DFT results

r2SCAN+rVV10 predicts that CoSeCl (C2/m) has a unit cell dimension a of 12.55 angstrom, a unit-cell parameter b of 3.341 angstrom, a unit cell dimension c of 6.001 angstrom, a calculated density of 5.091 g/cc, a mean nearest-neighbour (NN) spacing of 2.323 angstrom and a lattice angle β of the conventional cell of 116.0 °. GGA-PBEsol gives tetragonal Fe4V3 (No. 139) (-1% biaxial strain in the (001) plane) (remark: doubtful) a unit cell dimension a of 2.848 angstrom, a unit cell dimension c of 19.79 angstrom, a calculated density of 7.780 g/cc, a mean nearest-neighbour (NN) spacing of 2.434 angstrom, a shortest Fe–neighbor distance in the first coordination shell of 2.429 angstrom and a longest center-to-vertex distance in the Fe coordination polyhedron of 2.930 angstrom. HSE predicts that trigonal F6In2Ti (No. 164) has a unit cell dimension a of 5.998 angstrom, a unit cell dimension c of 4.880 angstrom, a calculated density of 4.276 g/cc, a mean nearest-neighbour (NN) spacing of 2.084 angstrom, a shortest F–neighbor distance in the first coordination shell of 1.876 angstrom and a longest center-to-vertex distance in the F coordination polyhedron of 1.876 angstrom. In the lab, unstrained SnTe (Fm-3m) shows a density of 6.15 g/cm³ (solid at the melting point). r2SCAN+rVV10 predicts that orthorhombic SnTe (No. 62) (+0.8% biaxial strain in the (100) plane) has a unit cell dimension a of 12.22 angstrom, a unit-cell parameter b of 4.461 angstrom, a unit cell dimension c of 4.815 angstrom, a calculated density of 6.232 g/cc, a mean nearest-neighbour (NN) spacing of 2.952 angstrom and a shortest Te–neighbor distance in the first coordination shell of 2.952 angstrom. r²SCAN predicts that La3RuGa (Fmmm) has a unit cell dimension a of 6.756 angstrom, a unit-cell parameter b of 9.567 angstrom, a unit cell dimension c of 16.34 angstrom, a calculated density of 7.387 g/cc, a mean nearest-neighbour (NN) spacing of 2.929 angstrom and a shortest Ru–neighbor distance in the first coordination shell of 3.030 angstrom. GGA-PBEsol predicts that orthorhombic CoNi5Pd (No. 44) has a unit cell dimension a of 2.521 angstrom, a unit-cell parameter b of 3.483 angstrom, a unit cell dimension c of 17.63 angstrom, a calculated density of 9.838 g/cc and a mean nearest-neighbour (NN) spacing of 2.427 angstrom. r²SCAN gives orthorhombic Al3As4Ga4N3 (No. 44) (+1% biaxial strain in the (010) plane) a unit cell dimension a of 3.705 angstrom, a unit-cell parameter b of 3.654 angstrom, a unit cell dimension c of 35.58 angstrom, a calculated density of 4.838 g/cc, a mean nearest-neighbour (NN) spacing of 2.196 angstrom and a shortest Ga–neighbor distance in the first coordination shell of 2.042 angstrom. Experimentally, Mg2Ni3Si (R-3m) has a = 5.004, c = 11.089 Å. r²SCAN gives Mg2Ni3Si Laves phase a unit cell dimension a of 4.947 angstrom, a unit cell dimension c of 10.97 angstrom, a calculated density of 5.418 g/cc and a mean nearest-neighbour (NN) spacing of 2.443 angstrom.